DFT results

Formula, Symmetry, System, measured, Theory, Volume [Å³/atom]
Ba2ZrTiO6, P4/mmm, at 8 GPa, -, PET-OMAD-S (machine-learned potential), 13.0
VCr₂Sr₅O₁₀, "I4mm, tetragonal", -, -, PBE+U, 14.3
lithium nitrate, "R3̄c, rhombohedral", -, -, CHGNet 0.3.0 (machine-learned potential), 10.2
clausthalite (lead monoselenide), -, +2% biaxial strain in the (001) plane, "unstrained PbSe (Fm-3m): volume 28.67 Å³/atom (298 K, diffraction)", PET-MAD-S 1.6 (machine-learned potential), 30.6